formula & space group & case & functional & remark & result & experimental value \\
\hline
InNbSe2Te2 & P-6m2 & - & LDA+SOC & - & N(E) within ~0.2 eV of EF 1.134 states/eV per atom & - \\
K3ClI2 & P-3m1, #164 & +2.4% (11-20) biaxial strain, out-of-plane dimension fixed & WC & - & theoretical smallest direct gap 3.670 eV & - \\
HfZrNbN3 & I4mm, #107 & +2% (110) biaxial strain, out-of-plane dimension fixed & DFT (LDA) & doubtful: the average over energy may be far from the value at the Fermi level itself, and can even change the other way & N(E) within ~0.2 eV of EF 0.332 states/eV per atom & - \\
HfW2VO8 & P-4m2, #115 & with the lattice vectors of HfTi2VO8 & DFT (PBEsol) & - & magnetic moment 0.06 μ_B/atom & - \\
delta′-dititanium nitride & - & -2% equibiaxial strain in (100) & DFT (PBE) & - & N(E) within ~0.2 eV of EF 0.440 states/eV per atom & - \\
ordered Ga0.5Al0.5N & P3m1, #156 & - & AM05 & - & theoretical smallest direct gap 2.885 eV & - \\
GeSi2O6 & C2 & +1.5% biaxial strain in the (010) plane, other dimensions held & HSE06@PBE & - & theoretical smallest direct gap 6.394 eV & - \\
Cu2PbNP & P4/mmm, #123 & - & PET-OMat-S (machine-learned potential) & - & E_form 0.48 eV/atom & - \\
GaSc2N3 & P3m1 & - & DFT (r2SCAN) & - & cell volume per atom 13.3 Å³/atom & - \\
HfSi5C6 & P3m1, #156 & - & DFT (PBE) & - & crystal density 4.756 g cm⁻³; avg. NN distance rNN 1.921 angstrom; lattice constant a 3.159 angstrom; c 15.79 angstrom; average nearest-neighbor distance at the 4-coordinate Hf site 2.114 angstrom & - \\
yttrium orthoscandate (YScO3) & R3c, #161 & with the lattice vectors of YLuO3 & hybrid DFT (HSE06) & - & theoretical energy band gap 6.09 eV & YScO3 (phase not stated): band gap = 5.8 eV (film, co-sputtered on Ge) \\
TlGaSTe & Fmmm & - & AM05 & doubtful: it includes the strain energy of another functional's geometry & E_form 0.02 eV/atom & - \\
layered alpha-lithium metaaluminate & - & -1.2% equibiaxial strain in (0001) & rigid-ion Morse (force field) & - & cell volume per atom 7.8 Å³/atom & unstrained LiAlO2 (P41212): volume = 10.52 Å³/atom (diffraction) \\
InAgTe2 & P-421m, #113 & - & DFT (LDA) & - & cell volume per atom 27.6 Å³/atom & InAgTe2 (I-42d): volume = 33.02 Å³/atom (diffraction) \\
Ba2TiSnO6 & P4/mmm & - & rigid-ion Morse (force field) & - & cell volume per atom 13.4 Å³/atom & - \\
HfZr2In & Fm-3m & - & r2SCAN+rVV10 & doubtful: it includes the strain energy of another functional's geometry & E_form -0.08 eV/atom & - \\